Computed values

According to r2SCAN, Ti2Ni5Pd in #139 has a crystallographic density Dx of 8.564 g/cm³, a mean nearest-neighbor separation of 2.567 angstrom, a lattice parameter a of 5.155 angstrom, a unit cell dimension c of 7.231 angstrom, an average distance from Ni to its 12 nearest neighbors of 2.571 angstrom and an average distance from Pd to its 12 nearest neighbors of 2.571 angstrom.
At the BLYP level, Ti2Se3 in #167 shows a calculated Eg of 0.00 eV.
At the PBEsol level, In2NiCu in #123 shows an in-plane ρ0 × λ (⊥ c) of 10.84 10⁻¹⁶ Ω m² and a ρ × λ parallel to the c axis of 11.70 10⁻¹⁶ Ω m².
According to rev-vdW-DF2, Ca3In2Al in #65 (in the unit cell of Ca3In2Sn) has a density of states within about 0.2 eV of the Fermi energy of 0.456 states/eV per atom.
At the r2SCAN level, RaMgSbH in #156 shows a lowest optical-branch frequency at the BZ center (negative for an imaginary mode) of 79.05 cm-1.
At the r2SCAN level, orthorhombic tin(II) sulfide in #62 shows a distance from tin to the furthest atom in its first coordination sphere of 2.644 angstrom.
According to HSE06, Sr3CaO4 in #221 (remark: doubtful: it includes the strain energy of another functional's geometry) has an alloy formation enthalpy from the Fm-3m parent compounds SrO and CaO of 34.89 meV/atom.
According to r2SCAN, ZrSiC2 in #156 (under 2.5 GPa) has a calculated smallest direct gap of 1.095 eV.
According to SevenNet-0 (machine-learned potential), TaNi3Al2 in P4/mmm has a lowest optical-branch frequency at the BZ center (negative for an imaginary mode) of 74.87 cm-1.
According to GW (G₀W₀@HSE06), CdTiO3 in R3c (on the lattice of MgTiO3) has a calculated Eg of 4.52 eV. As measured, unstrained CdTiO3 (Pnma) has a band gap of 2.8 eV (powder, diffuse reflectance).
At the PBEsol level, BaTiP2 in #166 shows a lowest optical-branch frequency at the BZ center (negative for an imaginary mode) of 113.8 cm-1.
According to WC, Pd2Cl5F3 in #8 (-2.4% biaxial strain parallel to (001)) has a strain energy of 4.887 meV/atom and an average in-plane stress (σxx + σyy)/2 (tensile > 0) of -1.794 GPa.